| Formula | Space group | Case | Functional | Remark | Result | observed |
|---|---|---|---|---|---|---|
| Ti$_{3}$Pt$_{3}$GeSi$_{2}$ | P$\bar{6}$ | +1.12% shear strain between [1-100] and [0001] | PBE | - | energy difference ΔE with respect to the unstrained lattice 0.548 meV per atom; shear stress τ 1.029 GPa | - |
| BAl3N4 | P-43m | - | PBE | - | ΔH$_{f}$ -1.13 eV atom⁻¹ | - |
| cubic BaTiO3 | Pm-3m | - | LDA | - | atomic volume 12.2 Å³ per atom | volume 12.86 Å³/atom (diffraction) |
| Cs2NaAlCl6 | Fm-3m | - | PBE | doubtful | orientationally averaged effective hole mass (harmonic average) 1.892 m_e | - |